First-principles data

Calculations on ordered Sr0.5Ca0.5PbTe0.5Se1.5 (space group Pm, monoclinic) with r2SCAN-L yield an atomic volume of 30.7 Å³/atom.
With HSE, we obtain for MgZn2S2Se (space group P3m1, trigonal) (keeping the CdZn2S2Se lattice) a calculated minimum direct energy gap of 2.675 eV.
With GGA-PBEsol, we obtain for NaAgHgGeSSe3 (space group P1, triclinic) a calculated energy band gap of 0.30 eV.
With r2SCAN+rVV10, we obtain for ordered Hf0.2Zr0.8S2 (space group C2/m, monoclinic) an average of the 6 shortest interatomic distances from the Zr site of 2.565 Å.
Calculations on SrZnO2 (space group R-3m, rhombohedral) ((10-10) biaxial strain, ε = +2%) with GGA-PBEsol yield a strain energy E_s of 6.250 meV per atom and an average in-plane stress (tensile positive) of 2.686 GPa.
Calculations on Y3Au3Ag3Al2Ga (space group Imm2, orthorhombic) (+2.4% uniaxial strain parallel to [001]) with HSE yield an atomic volume of 19.8 Å³/atom.
With PET-MAD-S 1.6 (machine-learned potential), we obtain for ordered CaSe0.25S0.5Te0.25 (space group Pmmm, orthorhombic) a B_0 of 51 GPa.
With SCAN, we obtain for KAsS2 (space group P-3m1) a calculated minimum direct energy gap of 1.927 eV.
Calculations on YWN3 (space group R3c, rhombohedral) with DD-r2SCANH yield a calculated energy band gap of 2.42 eV.
Calculations on YFCl2 (space group C2/c, monoclinic) with GGA-PBEsol yield a Γ-point frequency of the computational cell's topmost phonon branch of 469.6 cm-1.
With DD-r2SCANH, we obtain for HfSSe (space group P21/m) a calculated energy band gap of 1.63 eV.
Calculations on TiNiSi4 (space group R-3m, rhombohedral) with LDA (VWN) yield a density of states N(E) averaged over approximately E_F ± 0.2 eV of 0.359 states/eV per atom.
With MACE-MPA-0 (machine-learned potential), we obtain for Sr8SbAs3 (space group Amm2) a B_0 of 29 GPa.
With EAM (force field), we obtain for Ti2TaW5 (space group C2/m, monoclinic) ((001) biaxial strain, ε = +4.5%) a strain energy E_s of 74.53 meV per atom and an average in-plane stress (tensile positive) of 14.96 GPa.
Calculations on VSe2 (space group R3m, rhombohedral) (1 GPa) with rVV10 yield an atomic volume of 20.4 Å³/atom.
Calculations on K2Na2TiTe4 (space group C222, orthorhombic) ((100) biaxial strain, ε = -2%) with HSE yield a longest Na–neighbour distance in the first coordination sphere of 3.024 Å and a relative change in the (100) interplanar spacing of 1.009 %.
With DFT-LDA, we obtain for CdIn2SiP4 (space group I-42m) a formation energy from the elements of -0.20 eV/atom.
In the lab, unstrained HgMoO4 (C2/c) shows a volume of 13.58 Å³/atom (diffraction). With GGA-PBEsol, we obtain for HgMoO4 (space group C2/c) (+2.4% uniaxial strain along [100]) an atomic volume of 13.5 Å³/atom.
Calculations on Ga2Se2Te (space group I41md) with HSE yield a lowest optical-branch frequency at the BZ center (negative for an imaginary mode) of 42.50 cm-1.
Calculations on KLiS (space group P-6m2, hexagonal) with RPA@r2SCAN (remark: doubtful: it includes the strain energy of another functional's geometry) yield a formation energy from the elements of -1.43 eV/atom.
Calculations on Pt7Ni (space group Fm-3m, cubic) ((001) plane strained biaxially by +2%, remaining dimensions unchanged) with MACE-MPA-0 (machine-learned potential) yield a strain energy E_s of 18.18 meV per atom and an average in-plane stress (tensile positive) of 9.048 GPa.
Calculations on LiCuGa2Se4 (space group I-4) (+1.5% uniaxial strain along [110], other dimensions held) with HISS yield a calculated minimum direct energy gap of 2.496 eV.
Calculations on Cd4PbS3Se2 (space group Imm2, orthorhombic) with PET-OMat-S+D3(BJ) (machine-learned potential) yield a formation energy from the elements of -0.56 eV/atom.
Calculations on YCd2PO6 (space group R-3, rhombohedral) with r²SCAN (remark: without LO-TO splitting) yield a highest-frequency Γ mode without LO–TO splitting of 802 cm-1.